Calculated properties

CsCl-type HfRu by DFT-r2SCAN → volume per atom 16.8 Å³ per atom [lab value: volume 16.90 Å³/atom (diffraction)]